Calculated properties

GeSiZr2 [#47] was studied in LDA, where its ΔHf equals -0.67 eV per atom.
MgCd2ZnO4 [Pm] was studied in MACE-MPA-0 (machine-learned potential), where its ΔHf equals -1.64 eV per atom.
Within PET-MAD-S 1.6+D3(BJ) (machine-learned potential), ScAlN2 [Pna21] is found to have a ΔHf of -1.81 eV per atom.
AgCu2AuSn2 [I4mm] was studied in PET-OMat-S (machine-learned potential), where its ΔHf equals -0.04 eV per atom.
Within PBEsol, Cd5S2SeTe2 [#160] is found to have a ΔHf of -0.48 eV per atom.
Sb2GeO5 [Imm2] was studied in PBE+D3(BJ), where its ΔHf equals -0.97 eV per atom.
Within r2SCAN, Nb4P5Ta [#166] (remark: doubtful: it includes the strain energy of another functional's geometry) is found to have a ΔHf of -0.66 eV per atom.
Within vdW-DF, Pt2Se6Zr [#164] (remark: doubtful: it includes the strain energy of another functional's geometry) is found to have a ΔHf of -0.65 eV per atom.
Within LAK, Hf2S3Se [#44] (remark: doubtful: it includes the strain energy of another functional's geometry) is found to have a ΔHf of -1.50 eV per atom.
Within PBE, FHZr2 [#115] is found to have a ΔHf of -1.18 eV per atom.
Within PBE+U, Cd2FeNiO5 [Ima2] is found to have a ΔHf of -1.27 eV per atom.
Within MS2, GaNb2O8Sc [#21] (remark: doubtful: it includes the strain energy of another functional's geometry) is found to have a ΔHf of -2.84 eV per atom.
Within PET-OMAD-S (machine-learned potential), β-silicon nitride (initialized in the P63 phase) is found to have a ΔHf of -1.25 eV per atom. In the lab, it shows a formation enthalpy of -828 kJ/mol (powder, 298.15 K, fluorine combustion calorimetry).
Al2La3O9Ti [#123] was studied in vdW-DF (remark: doubtful: it includes the strain energy of another functional's geometry), where its ΔHf equals -3.42 eV per atom.
Within PBEsol, Co4NbTa [#166] is found to have a ΔHf of -0.23 eV per atom.
Au2Na2SeTe [#99] was studied in LDA, where its ΔHf equals -0.41 eV per atom.
O4SiSn [#82] was studied in MACE-MPA-0 (machine-learned potential), where its ΔHf equals -2.22 eV per atom.
Within r²SCAN+D3(BJ)-ATM, Al2Bi2Cd [#65] (remark: doubtful: it includes the strain energy of another functional's geometry) is found to have a ΔHf of 0.32 eV per atom.
Al2F8KTl [#65] was studied in r2SCAN (remark: doubtful: it includes the strain energy of another functional's geometry), where its ΔHf equals -3.47 eV per atom.
Within PBE+D3(BJ), BaLi2S2 [#164] is found to have a ΔHf of -1.74 eV per atom.
Within PBE, CoNiPd [#156] (remark: doubtful: it includes the strain energy of another functional's geometry) is found to have a ΔHf of 0.09 eV per atom.
InAlN2 [R-3m] was studied in LDA (remark: doubtful: it includes the strain energy of another functional's geometry), where its ΔHf equals -0.68 eV per atom.
InLi7O4 [#12] was studied in PBE, where its ΔHf equals -1.41 eV per atom.
Within PBE, CoMnNi6 [#123] is found to have a ΔHf of -0.06 eV per atom.
Within PET-MAD-S 1.6 (machine-learned potential), Mg2InN [Cmcm] is found to have a ΔHf of -0.57 eV per atom.
O6SnTe2 [#205] was studied in optB86b-vdW (remark: doubtful: it includes the strain energy of another functional's geometry), where its ΔHf equals -1.36 eV per atom.
HgS [P63/mmc] was studied in PET-OMat-S (machine-learned potential) (remark: doubtful: it includes the strain energy of another functional's geometry), where its ΔHf equals 0.14 eV per atom. In the lab, HgS (P3121) shows a formation enthalpy of -58.2 kJ/mol (298 K, red form).
Within PBE, Ta5MoC6 [Cmmm] is found to have a ΔHf of -0.54 eV per atom.
Co9Ge4Sm [#140] was studied in PBE, where its ΔHf equals -0.26 eV per atom.
Within LAK, Al2CuIr [#123] is found to have a ΔHf of -0.65 eV per atom.
A two-dimensional (2D) nanosheet of BiS3Sb was studied in PBEsol, where its ΔHf equals -0.30 eV per atom.
Within PBE, BaAg2Se2 [I4/mmm] is found to have a ΔHf of -0.86 eV per atom.